DFT results

orthorhombic GdWBC in Pnma was studied in PBE+U, where its maximum local spin moment equals 6.890 μB. A sheet of Ge2MnS4 was studied in PBEsol, where its maximum local spin moment equals 3.032 μB. Within PBE+U, trigonal Zn2V3O8 in P31c is found to have a maximum local spin moment of 1.030 μB. rhombohedral NaLuMn6O8 in R3 was studied in PBE+U, where its maximum local spin moment equals 4.540 μB. Within WC, rhombohedral NiCO3 (nickel carbonate) in R-3c (under biaxial strain of +0.5% in the (0001) plane) is found to have a maximum local spin moment of 1.547 μB. In experiments on NiCO3 (R-3c), the ordered moment is 1.9 μB (for Ni, at 4.5 K, by neutron diffraction, on a powder). Ni4ZnO5 in Immm (+3% biaxial strain in the (001) plane) was studied in PBE, where its maximum local spin moment equals 1.564 μB and its mean in-plane stress σ_∥ (positive = tensile) equals 7.359 GPa. Within PBE+U, orthorhombic NiZnGeO4 in Pnma is found to have a maximum local spin moment of 1.800 μB. tetragonal Pb2MnO3F in P4/nmm was studied in PBE+U, where its maximum local spin moment equals 3.890 μB. cubic Mn6Ni8Au8Si7 in Fm-3m was studied in PBE, where its maximum local spin moment equals 3.740 μB. monoclinic AgCrHfS4 in P2/m (-0.8% uniaxial strain parallel to [100]) was studied in PBEsol, where its maximum local spin moment equals 2.757 μB, its elastic strain energy equals 0.421 meV per atom and its uniaxial stress (tension positive) equals -0.819 GPa. Within r2SCAN+rVV10, MnCl3 in P3212 (remark: not the ground state) is found to have a maximum local spin moment of 3.613 μB. Within PBE, Hf5CrIn2 in I4/mcm is found to have a maximum local spin moment of 0.000 μB. trigonal Mo4Cr2TlO17 in P-3m1 was studied in r2SCAN, where its maximum local spin moment equals 1.980 μB. Within r2SCAN, rhombohedral SrTi2B2O7 in R32 (same cell size and shape as SrAl2B2O7) is found to have a maximum local spin moment of 0.899 μB. Within r2SCAN, rhombohedral Ag4MnNi3O8 in R-3m is found to have a maximum local spin moment of 3.030 μB. tetragonal HfMoN2F2 in P-4m2 (same cell size and shape as HfZrN2F2) was studied in HSE06, where its maximum local spin moment equals 1.821 μB. Within PBEsol, cubic Mg4VN4 in P-43m (AFM, alternating (001) planes) is found to have a maximum local spin moment of 0.840 μB and a ΔE with respect to the FM-initialized state of 50.17 meV per V atom. Within HSE03, tetragonal CrAsO4 (chromium arsenate) in I-4 (same cell size and shape as AlAsO4) is found to have a maximum local spin moment of 2.371 μB. triclinic Ca2TiVO6 in P-1 was studied in PBE+U, where its maximum local spin moment equals 0.970 μB. tetragonal perovskite PbVO3 (AFM, alternating (001) planes) was studied in optB86b-vdW, where its maximum local spin moment equals 0.917 μB. MnS2O6 in P21/c was studied in r2SCAN, where its maximum local spin moment equals 4.460 μB. rhombohedral bismuth ferrite (pressurized to 2 GPa) was studied in SCAN, where its maximum local spin moment equals 3.958 μB. When BiFeO3 (R3c) at ambient pressure is measured, the ordered moment is 3.75 μB (for Fe). Within PBE+U, rhombohedral MnFeO3 in R3c is found to have a maximum local spin moment of 4.179 μB. Mn4SnSiO8 in I-4m2 was studied in PBE+U, where its maximum local spin moment equals 4.590 μB.